With PBE, we obtain for rock-salt lead telluride (Fm-3m) a volume of 35.6 Å3/atom. As measured, it has a volume of 29.18 Å³/atom (diffraction).